DFT results

ordered Mg0.5Zn0.5O (R-3m) (-4.5% biaxial strain in the (0001) plane, other dimensions held) was studied in BLYP, where its energy relative to the unstrained cell equals 55.12 meV/atom and its mean in-plane stress, positive in tension equals -20.70 GPa. Ga2NP (P3m1) (-1% biaxial strain in the (0001) plane) was studied in DFT-PBEsol, where its calculated band gap equals 0.00 eV. Sc2O3 (scandium sesquioxide) (C2/m) was studied in LAK, where its calculated band gap equals 4.48 eV. Experiment gives Sc2O3 (cubic, Ia-3) a band gap of 6.0 eV. InGaPAs (P3m1) (-0.8% biaxial strain in the (0001) plane) was studied in DFT-PBEsol, where its lowest optical phonon at the zone centre (negative if imaginary) equals 48.94 cm⁻¹. ordered YIn0.5Ga0.5O3 (P-6m2) was studied in MACE-MPA-0 (machine-learned potential) (remark: without LO-TO splitting), where its highest zone-center phonon frequency equals 689 cm⁻¹. SnSi2Ge3 (P3m1) (+0.5% uniaxial strain along [0001]) was studied in DFT (LDA), where its lattice constant a equals 4.014 Å, its lattice constant c equals 9.912 Å, its density equals 4.717 g/cm³, its mean distance to the nearest neighbour equals 2.416 Å, its shortest distance from Ge to its first shell of neighbours equals 2.370 Å and its longest distance from Ge to its first shell of neighbours equals 2.623 Å. Within DFT-PBEsol, InPtZn (Imma) (+2.4% uniaxial strain along [001]) is found to have a longest distance from Pt to its first shell of neighbours of 3.044 Å and a mean transverse strain of -1.101 %. CuAu-ordered GaP0.5As0.5 was studied in DFT (LDA), where its volume equals 20.8 Å³ per atom. Within PBE+D3(BJ), HfReS2Se2 (P-6m2) (+2.4% biaxial strain in the (0001) plane) is found to have a density of states within about 0.2 eV of the Fermi level of 0.403 states/eV per atom. Within DFT-r2SCAN, ordered Ga0.625In0.375N (P3m1) is found to have a calculated band gap of 0.74 eV. Within PW91, ordered Hf0.25Zr0.5Ti0.25O2 (C222) (+2.4% biaxial strain in the (001) plane) is found to have an energy relative to the unstrained cell of 8.621 meV/atom and a mean in-plane stress, positive in tension of 4.140 GPa. ordered Mg2Ge0.5Si0.5O4 (F-43m) was studied in MACE-MPA-0 (machine-learned potential), where its lowest optical phonon at the zone centre (negative if imaginary) equals 190.8 cm⁻¹. Within BLYP, Ga3AlO6 (R3) is found to have a calculated band gap of 3.47 eV. As measured, Al0.5Ga1.5O3 (alloy, monoclinic beta, C2/m) has a band gap of 5.15 eV (film, XPS energy loss onset). Within DFT-PBEsol, Mn3Co2PtGe6 (Cmmm) is found to have a volume of 14.6 Å³ per atom. Within DFT-PBEsol, CoPd (R-3m) is found to have a net magnetic moment of 1.09 μB per atom. Experiment gives CoPd (Fm-3m) a saturation moment per atom of 1.16 μB (extrapolated to 0 K and infinite field, magnetic induction). Within PET-OMAD-S (machine-learned potential), Be3In (P-6m2) is found to have a formation energy of 0.63 eV per atom. Within DFT-PBE, ordered Zr0.5Ti0.5O2 (P2_12_12) is found to have a formation energy of -3.21 eV per atom. Measurements on ZrTiO4 (alloy, Pbcn) find a formation enthalpy of -2024 kJ/mol (298 K, oxide-melt solution calorimetry). Within DFT-PBEsol, HfW3Mo2N6 (P-3m1) is found to have a density of states within about 0.4 eV of the Fermi level of 0.389 states/eV per atom. AuAgIn2Sn6 (C2) was studied in DFT-PBEsol, where its formation energy equals -0.07 eV per atom. Within DFT-r2SCAN, MnBr2 (C2/m) (at 3 GPa) is found to have a largest spin moment on one atom of 4.471 μB. Measurements on MnBr2 (CdI2 type, P-3m1) at ambient pressure find an ordered moment of 5 μB (for Mn). gaspéite (nickelous carbonate) (-1% uniaxial strain along [11-20]) was studied in DFT-PBEsol, where its largest spin moment on one atom equals 1.506 μB, its energy relative to the unstrained cell equals 0.703 meV/atom and its uniaxial stress, positive in tension equals -2.384 GPa. As measured, NiCO3 (R-3c) has an ordered moment of 1.9 μB (for Ni, at 4.5 K, by neutron diffraction, on a powder). Within DFT-PBEsol, beta′-TiNi2Al is found to have a volume of 12.4 Å³ per atom. Within DFT-PBE, In4Ga2P5As (Pm) (+1% biaxial strain in the (100) plane) is found to have a volume of 25.2 Å³ per atom. Within DFT-PBE, wurtzite zinc monoxide (at 10 GPa) (remark: without LO-TO splitting) is found to have a highest zone-center phonon frequency of 558 cm⁻¹. When ZnO (P63mc) is measured, the highest zone-centre phonon is 552 cm⁻¹ (the silent B1 mode, at 10 K, by inelastic neutron scattering, on a single crystal). Within PBE+D3(BJ), ZrPtSe4 (P2/m) (+1.12% shear strain between [001] and [010]) (remark: without LO-TO splitting) is found to have a highest zone-center phonon frequency of 241 cm⁻¹. A 2D sheet of WS2 (tungsten(IV) sulfide) (+4.5% uniaxial strain along a shortest lattice vector) was studied in WC, where its ionization potential equals 5.70 eV. Sr3O2Se (P-3m1) was studied in MACE-MPA-0+D3(BJ) (machine-learned potential), where its lowest optical phonon at the zone centre (negative if imaginary) equals 74.55 cm⁻¹. Within PET-OMAD-S (machine-learned potential), Cd6Se5Te (R3) (+3% uniaxial strain along [0001], other dimensions held) is found to have an energy relative to the unstrained cell of 6.266 meV/atom and a uniaxial stress, positive in tension of 2.266 GPa. Within r2SCAN+rVV10, Mo3ReS4Se4 (P3m1) is found to have a net magnetic moment of 0.07 μB per atom. CuAu-ordered In0.5Ga0.5P was studied in PET-OMAD-S+D3(BJ) (machine-learned potential) (remark: without LO-TO splitting), where its highest zone-center phonon frequency equals 345 cm⁻¹. Experimentally, In0.5Ga0.5P (alloy, F-43m) has a highest zone-centre phonon of 372 cm⁻¹ (infrared transmission). Nb4CN3 (Imm2) was studied in optB88-vdW, where its density of states within about 0.2 eV of the Fermi level equals 0.382 states/eV per atom. Na2O (sodium monoxide) (Pn-3m) (on the lattice of Ag2O) was studied in LDA+U, where its lowest optical phonon at the zone centre (negative if imaginary) equals -155.8 cm⁻¹.